We ran r2SCAN + spin-orbit coupling on IrLuSi (space group Pnma) (remark: The undoped crystal's own electrons and holes change the coefficient by 10 μV/K or more up to 10²¹ per cm³ at 300 K, up to 10²¹ at 600 K and up to 10²¹ at 900 K, and the second set's often at heavier doping and lower temperature too. Those values, of which some even have their sign reversed, hang on the overlap, and on giving electrons and holes the same relaxation time. HSE06 gives these bands no gap) and found that its undoped conductivity σ along lattice vector c divided by scattering time τ at 300 K is 110 ×10¹⁸ per Ω m s, its undoped conductivity σ along lattice vector c divided by scattering time τ at 600 K is 110 ×10¹⁸ per Ω m s and its undoped conductivity σ along lattice vector c divided by scattering time τ at 900 K is 110 ×10¹⁸ per Ω m s.
In experiments on RuSm3O7 (Cmcm), the volume is 13.29 Å³/atom (220 K, diffraction). We ran DFT-r2SCAN on RuSm3O7 (space group Amm2) and found that its atomic volume is 13 Å³ per atom.
When MnPtGeO6 (space group P-31c) (at 300 K) is calculated with r2SCAN+U, the a-axis lattice thermal conductivity of a single 100 nm grain is 9.8 W m-1 K-1, the grain-interior phonon thermal conductivity parallel to b at 100 nm grain size is 9.8 W m-1 K-1 and the κ_L ∥ c (within one 100 nm grain) is 7.9 W m-1 K-1.
We ran DFT-r2SCAN on HoSeO3Cl (space group Pnma) and found that its √⟨u²⟩ per Cartesian component for Ho at 298 K is 0.087 Å, its √⟨u²⟩ per Cartesian component for Se at 298 K is 0.097 Å, its √⟨u²⟩ per Cartesian component for Cl at 298 K is 0.146 Å and its √⟨u²⟩ per Cartesian component for O at 298 K is 0.123 Å.
We ran r2SCAN+rVV10 on SnCdCuAgSe4 (space group I-4) and found that its NN Cu–Se separation is 2.42 Å, its NN Sn–Se separation is 2.58 Å, its NN Ag–Se separation is 2.62 Å and its NN Cd–Se separation is 2.64 Å.
We ran DFT-r2SCAN on Cu2AgSbS4 (space group I-42m) (at a temperature of 300 K) and found that its lattice contribution to the thermal conductivity is 1.6 W m-1 K-1, its phonon thermal conductivity of the isotopically pure crystal is 1.6 W m-1 K-1, its lattice thermal conductivity at a grain size of 100 nm is 1.1 W m-1 K-1, its lattice contribution to the thermal diffusivity is 0.85 mm²/s, its constant-volume heat capacity is 1.84 MJ/(m³ K) and its heat-capacity-weighted anharmonic linewidth (% of frequency) is 3.3.
We ran r2SCAN + spin-orbit coupling on RuNiZr2Sb2 (space group I-42d) (remark: The undoped crystal's own electrons and holes change the coefficient by 10 μV/K or more up to 10¹⁸ per cm³ at 600 K and up to 10¹⁹ at 900 K, and the second set's often at heavier doping and lower temperature too. Those values, of which some even have their sign reversed, hang on the gap, and on giving electrons and holes the same relaxation time. HSE06 gives these bands a gap of 0.83 eV) and found that its carrier concentration n = p in the undoped material at 300 K is 1.1e+14 cm⁻³, its carrier concentration n = p in the undoped material at 600 K is 2.1e+17 cm⁻³ and its carrier concentration n = p in the undoped material at 900 K is 4.1e+18 cm⁻³.
When AgNiF6 (space group P21/c) is calculated with r2SCAN+U, the rms displacement of Ag along the a axis at 298 K is 0.079 Å, the u_rms(Ag) along b at 298 K is 0.077 Å, the root-mean-square displacement of silver along the c axis at 298 K is 0.077 Å, the rms displacement of Ni along the a axis at 298 K is 0.077 Å, the u_rms(Ni) along b at 298 K is 0.074 Å and the root-mean-square displacement of nickel along the c axis at 298 K is 0.079 Å.